As measured, Fe0.3333Co0.3333Ni0.3333 (alloy, Fm-3m) has a saturation moment per atom of 1.7 μB (5 K, SQUID magnetometry). At the PBEsol level, NiCoFe (P3m1, trigonal) shows a net magnetization of 1.56 μB/atom.

According to PBEsol, the (110) surface of B2 DyMg (5.3 Å film) has a net magnetization of 2.35 μB/atom.

At the PBEsol level, the (110) surface of L10 NiFe (8.7 Å film) shows a net magnetization of 1.68 μB/atom.

According to r2SCAN, Cu₂Co (C2/m, monoclinic) has a net magnetization of 0.57 μB/atom.

At the r2SCAN+rVV10 level, the (100) surface of LaMnAs (P4/nmm) (8.0 Å film) shows a net magnetization of 0.77 μB/atom.

At the RPBE level, TaVO₄ (I4₁md, tetragonal) shows a net magnetization of 0.33 μB/atom.

At the PBE level, a (110) film of MnSb4 (about 8 Å thick, with P for the outermost Sb) shows a net magnetization of 0.69 μB/atom.

At the PBE level, the (110) surface of PdCoFe₂ (P4/mmm, tetragonal) (5.8 Å film) shows a net magnetization of 2.00 μB/atom.